{"formula": "tetragonal LaOBiS2", "case": "ultrathin sheet, 1 layer thick", "xc": "PBE+D3(BJ)", "computed band-gap energy [eV]": 0.9, "experimental value": "bulk LaOBiS2 (layered BiS2-type, P4/nmm): band gap 1.1 eV (ceramic, 300 K, ultraviolet photoemission)"}